Task: estimate the PET-OMat-S (machine-learned potential) result for IrNi₅Zn₄ in P4/mmm.
Answer: average volume per atom 12.2 Å3/atom

Q: What does BEEF-vdW give for HfGaTl2 in Fmmm?
A: The average volume per atom is 22.8 Å3/atom.

Task: estimate the EAM (force field) result for PdAg₃ in Pmmn.
Answer: average volume per atom 16.4 Å3/atom

Task: estimate the DFT-r2SCAN result for BaPdIn in C2/m.
Answer: average volume per atom 29.4 Å3/atom

Task: estimate the DFT-r2SCAN result for Er₃GaO in Pm3̄m.
Answer: average volume per atom 20.3 Å3/atom

Q: What does MACE-MPA-0 (machine-learned potential) give for Ba₂Pt₂In in C2/c?
A: The average volume per atom is 28.7 Å3/atom.

In experiments on Ta2O5 (Pmmm), the volume is 12.73 Å³/atom (diffraction).
Task: estimate the DFT-r2SCAN result for B-ditantalum pentoxide in C2/c.
Answer: average volume per atom 12.0 Å3/atom

Task: estimate the DFT-r2SCAN result for MgMn₅Se₆ in P6̄2m.
Answer: average volume per atom 24.4 Å3/atom

Q: What does DFT-PBEsol give for Co₂AgAl₂ in I4/mmm?
A: The average volume per atom is 13.0 Å3/atom.

Q: What does MACE-MPA-0 (machine-learned potential) give for SrCa₃Rh in P1̄?
A: The average volume per atom is 36.1 Å3/atom.

Q: What does HISS give for WMo₄Ni in P1̄?
A: The average volume per atom is 14.7 Å3/atom.

Q: What does AM05 give for ordered Ba₀.₂₅Sr₀.₇₅O in Amm2?
A: The average volume per atom is 23.6 Å3/atom.

Measurements on DyAgSb2 (P4/nmm) find a volume of 23.78 Å³/atom (diffraction).
Q: What does PET-OMat-S (machine-learned potential) give for DyAgSb₂ in P4/nmm?
A: The average volume per atom is 24.5 Å3/atom.

Task: estimate the DFT-PBEsol result for LaYO3 in R-3.
Answer: average volume per atom 15.7 Å3/atom

Q: What does HISS give for LaWN₂ in C2/m?
A: The average volume per atom is 14.2 Å3/atom.

In the lab, Ge2N2O (Cmc21) shows a volume of 13.68 Å³/atom (diffraction).
Q: What does DFT-r2SCAN give for Ge₂N₂O in Cmc2₁?
A: The average volume per atom is 13.9 Å3/atom.